Within DFT-r2SCAN, Li$_2$FeNiO$_4$ (space group I$\bar{4}$m2, No. 119) is found to have a highest spin magnetic moment among all atomic sites of 3.187 Bohr magnetons.

Bi$_2$Sb$_2$STe$_5$ (space group Pm, No. 6) was studied in DFT (LDA) (remark: doubtful: it includes the strain energy of another functional's geometry), where its enthalpy of formation equals -0.18 eV per atom.

The (10-10) surface of C14 SrMg2 (space group P63/mmc) (16.8 Å film) was studied in DFT-PBE, where its surface energy equals 0.55 J m-2.

The (110) surface of Ba2YNbO6 (space group Fm-3m) (9.0 Å film) was studied in LAK, where its E$_{vac}$ − E$_{VBM}$ equals 5.56 eV.

Within DFT-PBE, a two-dimensional crystal of Sn$_2$Ge$_2$Se$_3$S$_5$ (remark: doubtful: it includes the strain energy of another functional's geometry) is found to have a ΔE$_{mix}$ vs. isostructural 2D SnGeSe$_4$ and 2D SnGeS$_4$ of -0.653 meV per atom.

The (100) surface of TaWN2 (space group Imm2) (8.7 Å film) was studied in DFT-r2SCAN, where its work function equals 4.61 eV.

The (001) facet of YNbO$_4$ (space group P2/c, No. 13) (7.9 Å film) was studied in SCAN, where its E$_{vac}$ − E$_{VBM}$ equals 7.52 eV.

Within HSE06@PBE, the (11$\bar{2}$0) facet of InGaN$_2$ (space group P3m1, No. 156) (10.1 Å film) is found to have an E$_{vac}$ − E$_{VBM}$ of 6.09 eV.

The (10$\bar{1}$0) facet of dhcp K (12.2 Å film) was studied in DFT-r2SCAN, where its density of states within about 0.2 eV of the Fermi energy equals 0.751 states/eV per atom.

Measurements on bulk InGaS3 (P61) find a band gap of 2.73 eV (imaging spectroscopic ellipsometry). The (010) facet of InGaS$_3$ (space group Cm, No. 8) (7.6 Å film) was studied in HSE06@PBE, where its calculated smallest direct gap equals 2.620 eV.

A $\mathrm{Te_{Mo}}^{×}$ center in MoSTe (space group P$\bar{3}$m1, No. 164) (under +3% of biaxial strain in the (0001) plane (on the ordered crystal's own axes), 24-atom cell) was studied in DFT-PBE, where its calculated energy gap between occupied and unoccupied states equals 0.000 eV.

Within DFT-PBEsol, the (100) facet of cubic GeTe (space group Fm$\bar{3}$m, No. 225) (12.0 Å film) (remark: doubtful: the cells may differ in a second way, such as a distortion that only some of them made, so their differences needn't come from the stated change) is found to have a surface energy of 0.22 J m-2.